rhombohedral perovskite CrLaO3, Ga_Cr, substitution level 1/8 | revPBE | calculated maximum gap around the Fermi energy 1.466 eV | calculated HOMO-LUMO gap 1.466 eV; vs observed: undoped CrLaO3 (Pnma): band gap 3.21 eV (powder)
Ta2Zn3O8 [No. 15], V_O^0 (site 4 of 4), cell size N_atoms = 26 | PBE | calculated maximum gap around the Fermi energy 1.952 eV | calculated HOMO-LUMO gap 1.952 eV; vs observed: undoped Ta2Zn3O8 (C2/c): band gap 4.5 eV (powder, UV-Vis diffuse reflectance)
AlY3N4 [No. 166], C_N (next to 6 Y), substitution level 1/16 | r2SCAN | calculated maximum gap around the Fermi energy 0.341 eV | calculated HOMO-LUMO gap 0.000 eV
In2Al2P3Bi [No. 6] | HSE03 | calculated maximum gap around the Fermi energy 0.661 eV | calculated HOMO-LUMO gap 0.661 eV
AlInN2 [No. 8], In_i^0, cell size N_atoms = 36 | PBE | calculated maximum gap around the Fermi energy 0.563 eV | calculated HOMO-LUMO gap 0.000 eV; vs observed: Al0.5In0.5N (alloy, wurtzite, P63mc): optical gap 2.56 eV (film, sputtered on sapphire, degenerate n-type 10^20-10^21 cm-3, Burstein-Moss shifted)
α-Si3N4, Bi_Si (site 1 of 2), substitution level 1/12 | HSE06@PBE | calculated maximum gap around the Fermi energy 2.057 eV | calculated HOMO-LUMO gap 1.149 eV | total spin magnetic moment of the cell 1 μB | largest local spin magnetic moment μ_spin 0.146 μB; vs observed: undoped Si3N4 (P31c): optical gap 5.6 eV (powder, diffuse reflectance edge)
InScSi2O7 [No. 5], Mg_In, substitution level 1/4 | r2SCAN | calculated maximum gap around the Fermi energy 4.344 eV | calculated HOMO-LUMO gap 0.000 eV
Al4P3As [No. 6] | LDA | calculated maximum gap around the Fermi energy 1.395 eV | calculated HOMO-LUMO gap 1.395 eV